Simulation summary

Mo₃O₇F₂ (Amm2)
functional: r2SCAN meta-GGA
volume: 14 A^3/atom

Hf3NH3 (R3m)
functional: r2SCAN meta-GGA
volume: 10 A^3/atom

MgZn₂Se₂S (P3m1)
functional: r2SCAN meta-GGA
volume: 23 A^3/atom

SnTe (P2₁3)
functional: r2SCAN meta-GGA
volume: 34 A^3/atom
experimental value: SnTe (Fm-3m): volume 31.55 Å³/atom (diffraction)

PdPtBe₂ (Fm3̄m)
functional: r2SCAN meta-GGA
volume: 11 A^3/atom

ScZr4B4C3 (P-3m1)
functional: r2SCAN meta-GGA
volume: 12 A^3/atom

Ni₃PdZn₄ (P4/mmm)
functional: r2SCAN meta-GGA
volume: 12 A^3/atom

ZrSn₂O₆ (Pmn2₁)
functional: r2SCAN meta-GGA
volume: 12 A^3/atom

ordered LiIn₀.₅Al₀.₅ (R3̄m)
functional: r2SCAN meta-GGA
volume: 18 A^3/atom

ScMgTiB6 (P6/mmm)
functional: r2SCAN meta-GGA
volume: 9 A^3/atom

TlTaW₂Se₆ (P6̄2m)
functional: r²SCAN+rVV10
volume: 25 A^3/atom

Rb₃KSr₃Bi(CO₃)₄SF₃ (Pmm2)
functional: rev-vdW-DF2
volume: 17 A^3/atom

Ba3Al6Si2O16 (C2)
functional: DFT (PBEsol)
volume: 15 A^3/atom

Mg(XeF₂)₂(BF₄)₂ (Fdd2)
functional: r²SCAN+rVV10
volume: 16 A^3/atom

PbHg₃Au₈O₁₆ (P4̄)
functional: r²SCAN+rVV10
volume: 13 A^3/atom

Mg3B5C (Cmmm)
functional: r2SCAN meta-GGA
volume: 9 A^3/atom

AgMg₂AlS₄ (Pmn2₁)
functional: r2SCAN meta-GGA
volume: 22 A^3/atom

Mo₄P₃Te₂ (R3̄m)
functional: r²SCAN+D4
volume: 18 A^3/atom

YB₃O₆ (R3)
functional: HSE06 hybrid DFT
volume: 8 A^3/atom

CrMn₄Cu₂Al₅Si₆ (P4mm)
functional: r2SCAN meta-GGA
volume: 12 A^3/atom

KBa₃O₂ (Cmcm)
functional: r2SCAN meta-GGA
volume: 46 A^3/atom

Fe₅Co₄Al (R3m)
functional: r2SCAN meta-GGA
volume: 11 A^3/atom

TiRuAs (P6̄2m)
functional: r²SCAN+rVV10
volume: 15 A^3/atom

BaPd₂Al₂ (P4/nmm)
functional: r2SCAN meta-GGA
volume: 22 A^3/atom